Task: estimate the r²SCAN+U result for monoclinic CoAgCl$_{4}$ (P2/m).
Answer: ρ 3.59 g cm⁻³ and decomposition energy ΔE$_{d}$ (compound minus competing phases) 33 meV/atom

Q: What does DFT-r2SCAN give for UZr2TaC4 (R3m)?
A: The V/N is 13.1 Å³/atom.

Task: estimate the DFT-r2SCAN result for rhombohedral Gd$_{2}$SiO (R$\bar{3}$m).
Answer: V/N 19.5 Å³/atom

Q: What does PBEsol, Reuss's bound at 300 K give for tetragonal TiTh$_{2}$GeO$_{8}$ (I$\bar{4}$m2)?
A: The PBEsol Reuss bulk modulus K$_{R}$ at 300 K is 160 GPa.

Q: What does r²SCAN+U give for triclinic CrFe$_{2}$SbO$_{6}$ (P1)?
A: The ρ is 5.76 g cm⁻³.

Task: estimate the DFT-r2SCAN result for orthorhombic NbTaZr$_{2}$B$_{4}$ (Pmm2).
Answer: E$_{form}$ -0.78 eV per atom

Q: What does DFT-HSE06 give for monoclinic Ga$_{2}$PdS$_{4}$ (P2$_{1}$/c)?
A: The calculated minimum direct band gap is 2.71 eV.

Q: What does DFT-r2SCAN give for cubic AlIr$_{2}$Li (Fm$\bar{3}$m)?
A: The ρ is 13.68 g cm⁻³, the cohesion energy is 5.44 eV per atom and the total DOS at the Fermi energy is 0.68 per eV per atom.

Task: estimate the DFT-r2SCAN result for trigonal VZrSe$_{2}$ (P$\bar{3}$m1).
Answer: V/N 19.2 Å³/atom

Q: What does DFT-HSE06 give for rhombohedral potassium hexafluoroosmate(V) (R$\bar{3}$)?
A: The calculated minimum direct band gap is 3.80 eV.

Task: estimate the DD-r²SCANH with spin-orbit coupling result for trigonal PdCa$_{2}$I$_{2}$ (P$\bar{3}$m1).
Answer: calculated E$_{g}$ 1.45 eV

Q: What does G0W0 from r²SCAN give for CsGeI3 (R3m) (start: r²SCAN)?
A: The smallest direct energy gap from single-shot GW with r²SCAN orbitals and eigenvalues is 1.43 eV and the E$_{g}$,dir − E$_{g}$ (G0W0 on r2SCAN) is 0.00 eV.
Measurements on it find a band gap of 1.6 eV.